Computed values

Ag5IO6 (R-3c, #167) was studied in HSE, where its calculated Eg equals 1.1 eV. Experiment gives it a band gap of 1.4 eV (optical). Ca3HfSi2O9 (P21/c) was studied in HSE, where its calculated Eg equals 6.4 eV. Within HSE, NaLiPaCl6 (P-31c, #163) is found to have a calculated Eg of 3.4 eV. CaFe2SnO6 (R3, #146) was studied in r2SCAN+U, where its calculated Eg equals 2.6 eV. Ba3Ga2N4 (Pnna) was studied in HSE, where its calculated Eg equals 2.6 eV. Within HSE, PuNBr (P4/nmm) is found to have a calculated Eg of 1.1 eV. Rb2AuSbS4 (Pbcm, #57) was studied in HSE, where its calculated Eg equals 2.4 eV. Within HSE, C10H12ClN3O (P-1, #2) is found to have a calculated Eg of 4.1 eV. TiW2Mn (F-43m, #216) was studied in r²SCAN, where its calculated Eg equals 0.0 eV. Na3InSb2 (P21/c, #14) was studied in r2SCAN+rVV10, where its calculated Eg equals 0.7 eV. Within r2SCAN+U, Na3V(AsO4)(CO3) (P21/m, #11) is found to have a calculated Eg of 1.5 eV. CuGaRhO4 (P4122) was studied in r²SCAN, where its calculated Eg equals 0.0 eV. Within HSE, CuNbS3 (Pnma, #62) is found to have a calculated Eg of 1.0 eV. TlPbBr3 (R3c, #161) was studied in HSE, where its calculated Eg equals 3.3 eV. Y6NiTe5 (C2/m, #12) was studied in HSE, where its calculated Eg equals 0.0 eV. Cs2PbMnBr6 (P-3m1) was studied in HSE, where its calculated Eg equals 4.3 eV. BaMoO4Cl (C2/m, #12) was studied in HSE, where its calculated Eg equals 4.0 eV. C15H14N4O (P21) was studied in HSE, where its calculated Eg equals 3.3 eV. LiTl2Br3 (Pnma, #62) was studied in r2SCAN+rVV10, where its calculated Eg equals 3.1 eV. LaTiPd6 (P4/mmm, #123) was studied in r²SCAN, where its calculated Eg equals 0.0 eV. Within HSE, RbSCl3 (P-1, #2) is found to have a calculated Eg of 3.4 eV. Within r²SCAN, Mg4Pt2AgAu (R-3m, #166) is found to have a calculated Eg of 0.0 eV. RaCaI4 (P2/c) was studied in r2SCAN+rVV10, where its calculated Eg equals 4.2 eV. Within r²SCAN, Zr3PtC (Imma, #74) is found to have a calculated Eg of 0.0 eV. inverse spinel MgGa2O4 (Imma, #74) was studied in HSE, where its calculated Eg equals 4.5 eV. Within HSE, Ba4SbAsBr2 (P2/m, #10) is found to have a calculated Eg of 1.4 eV. Within r2SCAN+rVV10, C26H24N2O6 (P-1, #2) is found to have a calculated Eg of 1.9 eV. ordered CaIn0.2Ga0.8 (P4/mmm, #123) was studied in r²SCAN, where its calculated Eg equals 0.0 eV. K3PuBr7 (Cm) was studied in HSE, where its calculated Eg equals 1.1 eV. Within r²SCAN, LaNiCu11 (C2/m, #12) is found to have a calculated Eg of 0.0 eV. Within HSE, MnCr2Se2S2 (F-43m) is found to have a calculated Eg of 1.5 eV. Tl2Pb2O3 (C2/c, #15) was studied in HSE, where its calculated Eg equals 2.0 eV.